Calculated properties

Boltzmann equation in r2SCAN predicts that TaAlZn$_2$N$_4$ (space group I$\bar{4}$) (temperature: 300) has an average κ$_L$ (r2SCAN, 300 K) of 46.7 W m⁻¹ K⁻¹, a r2SCAN BTE phonon thermal conductivity κ$_{ph}$ in the direction of poorest heat conduction at room temperature of 46.18 W m⁻¹ K⁻¹, an anisotropy factor κ$_{lat}$(max)/κ$_{lat}$(min) at room temperature from the BTE with the r2SCAN meta-GGA of 1.04, a mean phonon Γ/ω at room temperature (r2SCAN BTE) of 0.94 % and a wave-like tunneling fraction of the lattice thermal conductivity at room temperature from the Boltzmann transport equation with r2SCAN of 0.25 %.
Boltzmann equation in r2SCAN predicts that Ir$_2$MgO$_4$ (space group Fd$\bar{3}$m) (temperature: 300) has an average κ$_L$ (r2SCAN, 300 K) of 34.7 W m⁻¹ K⁻¹, a r2SCAN BTE phonon thermal conductivity κ$_{ph}$ in the direction of poorest heat conduction at room temperature of 34.74 W m⁻¹ K⁻¹, an anisotropy factor κ$_{lat}$(max)/κ$_{lat}$(min) at room temperature from the BTE with the r2SCAN meta-GGA of 1.00, a mean phonon Γ/ω at room temperature (r2SCAN BTE) of 0.63 % and a wave-like tunneling fraction of the lattice thermal conductivity at room temperature from the Boltzmann transport equation with r2SCAN of 0.82 %.
Boltzmann equation in r2SCAN predicts that CuNi$_4$Ti$_4$ScGe$_5$ (space group Imm2) (temperature: 300) has an average κ$_L$ (r2SCAN, 300 K) of 15.0 W m⁻¹ K⁻¹, a r2SCAN BTE phonon thermal conductivity κ$_{ph}$ in the direction of poorest heat conduction at room temperature of 10.99 W m⁻¹ K⁻¹, an anisotropy factor κ$_{lat}$(max)/κ$_{lat}$(min) at room temperature from the BTE with the r2SCAN meta-GGA of 1.56, a mean phonon Γ/ω at room temperature (r2SCAN BTE) of 0.37 % and a wave-like tunneling fraction of the lattice thermal conductivity at room temperature from the Boltzmann transport equation with r2SCAN of 1.50 %.
In experiments on VBiO4 (C2/c), the thermal conductivity is 1.74 W/(m K) (polycrystal, 96% dense, 295 K, laser flash diffusivity with DSC heat capacity). Boltzmann equation in r2SCAN gives dreyerite (VBiO$_4$) (temperature: 300) an average κ$_L$ (r2SCAN, 300 K) of 1.85 W m⁻¹ K⁻¹, a r2SCAN BTE phonon thermal conductivity κ$_{ph}$ in the direction of poorest heat conduction at room temperature of 1.53 W m⁻¹ K⁻¹, an anisotropy factor κ$_{lat}$(max)/κ$_{lat}$(min) at room temperature from the BTE with the r2SCAN meta-GGA of 1.64, a mean phonon Γ/ω at room temperature (r2SCAN BTE) of 6.48 % and a wave-like tunneling fraction of the lattice thermal conductivity at room temperature from the Boltzmann transport equation with r2SCAN of 23.71 %.
Boltzmann equation in r2SCAN predicts that HfCa$_2$O$_4$ (space group Pbam) (temperature: 300) has an average κ$_L$ (r2SCAN, 300 K) of 9.2 W m⁻¹ K⁻¹, a r2SCAN BTE phonon thermal conductivity κ$_{ph}$ in the direction of poorest heat conduction at room temperature of 6.03 W m⁻¹ K⁻¹, an anisotropy factor κ$_{lat}$(max)/κ$_{lat}$(min) at room temperature from the BTE with the r2SCAN meta-GGA of 2.46, a mean phonon Γ/ω at room temperature (r2SCAN BTE) of 1.89 % and a wave-like tunneling fraction of the lattice thermal conductivity at room temperature from the Boltzmann transport equation with r2SCAN of 4.23 %.
Boltzmann equation in r2SCAN predicts that beta-KSiH3 (space group Pnma) (temperature: 300) has an average κ$_L$ (r2SCAN, 300 K) of 1.63 W m⁻¹ K⁻¹, a r2SCAN BTE phonon thermal conductivity κ$_{ph}$ in the direction of poorest heat conduction at room temperature of 1.47 W m⁻¹ K⁻¹, an anisotropy factor κ$_{lat}$(max)/κ$_{lat}$(min) at room temperature from the BTE with the r2SCAN meta-GGA of 1.19, a mean phonon Γ/ω at room temperature (r2SCAN BTE) of 7.80 % and a wave-like tunneling fraction of the lattice thermal conductivity at room temperature from the Boltzmann transport equation with r2SCAN of 18.55 %.
Boltzmann equation in r2SCAN predicts that AlBe$_2$CuS$_4$ (space group I$\bar{4}$) (temperature: 300) has an average κ$_L$ (r2SCAN, 300 K) of 15.5 W m⁻¹ K⁻¹, a r2SCAN BTE phonon thermal conductivity κ$_{ph}$ in the direction of poorest heat conduction at room temperature of 15.43 W m⁻¹ K⁻¹, an anisotropy factor κ$_{lat}$(max)/κ$_{lat}$(min) at room temperature from the BTE with the r2SCAN meta-GGA of 1.01, a mean phonon Γ/ω at room temperature (r2SCAN BTE) of 0.93 % and a wave-like tunneling fraction of the lattice thermal conductivity at room temperature from the Boltzmann transport equation with r2SCAN of 0.76 %.
Boltzmann equation in r2SCAN gives BeSiB$_2$P$_4$ (space group I$\bar{4}$) (temperature: 300) an average κ$_L$ (r2SCAN, 300 K) of 167.3 W m⁻¹ K⁻¹, a r2SCAN BTE phonon thermal conductivity κ$_{ph}$ in the direction of poorest heat conduction at room temperature of 159.30 W m⁻¹ K⁻¹, an anisotropy factor κ$_{lat}$(max)/κ$_{lat}$(min) at room temperature from the BTE with the r2SCAN meta-GGA of 1.08, a mean phonon Γ/ω at room temperature (r2SCAN BTE) of 0.21 % and a wave-like tunneling fraction of the lattice thermal conductivity at room temperature from the Boltzmann transport equation with r2SCAN of 0.06 %.
Boltzmann equation in r2SCAN predicts that NaYO2 (space group R-3m) (temperature: 300) has an average κ$_L$ (r2SCAN, 300 K) of 8.3 W m⁻¹ K⁻¹, a r2SCAN BTE phonon thermal conductivity κ$_{ph}$ in the direction of poorest heat conduction at room temperature of 4.30 W m⁻¹ K⁻¹, an anisotropy factor κ$_{lat}$(max)/κ$_{lat}$(min) at room temperature from the BTE with the r2SCAN meta-GGA of 2.39, a mean phonon Γ/ω at room temperature (r2SCAN BTE) of 2.27 % and a wave-like tunneling fraction of the lattice thermal conductivity at room temperature from the Boltzmann transport equation with r2SCAN of 2.49 %.
Boltzmann equation in r2SCAN gives CdGeN$_2$ (space group I$\bar{4}$2d) (temperature: 300) an average κ$_L$ (r2SCAN, 300 K) of 27.1 W m⁻¹ K⁻¹, a r2SCAN BTE phonon thermal conductivity κ$_{ph}$ in the direction of poorest heat conduction at room temperature of 25.19 W m⁻¹ K⁻¹, an anisotropy factor κ$_{lat}$(max)/κ$_{lat}$(min) at room temperature from the BTE with the r2SCAN meta-GGA of 1.11, a mean phonon Γ/ω at room temperature (r2SCAN BTE) of 0.71 % and a wave-like tunneling fraction of the lattice thermal conductivity at room temperature from the Boltzmann transport equation with r2SCAN of 0.57 %.
Boltzmann equation in r2SCAN gives Ac$_2$Ge$_2$O$_7$ (space group P2$_1$/c) (temperature: 300) an average κ$_L$ (r2SCAN, 300 K) of 1.06 W m⁻¹ K⁻¹, a r2SCAN BTE phonon thermal conductivity κ$_{ph}$ in the direction of poorest heat conduction at room temperature of 0.95 W m⁻¹ K⁻¹, an anisotropy factor κ$_{lat}$(max)/κ$_{lat}$(min) at room temperature from the BTE with the r2SCAN meta-GGA of 1.27, a mean phonon Γ/ω at room temperature (r2SCAN BTE) of 3.63 % and a wave-like tunneling fraction of the lattice thermal conductivity at room temperature from the Boltzmann transport equation with r2SCAN of 33.26 %.
Boltzmann equation in r2SCAN gives NiAs-type MgSe (temperature: 300) an average κ$_L$ (r2SCAN, 300 K) of 4.9 W m⁻¹ K⁻¹, a r2SCAN BTE phonon thermal conductivity κ$_{ph}$ in the direction of poorest heat conduction at room temperature of 4.29 W m⁻¹ K⁻¹, an anisotropy factor κ$_{lat}$(max)/κ$_{lat}$(min) at room temperature from the BTE with the r2SCAN meta-GGA of 1.43, a mean phonon Γ/ω at room temperature (r2SCAN BTE) of 2.84 % and a wave-like tunneling fraction of the lattice thermal conductivity at room temperature from the Boltzmann transport equation with r2SCAN of 3.42 %.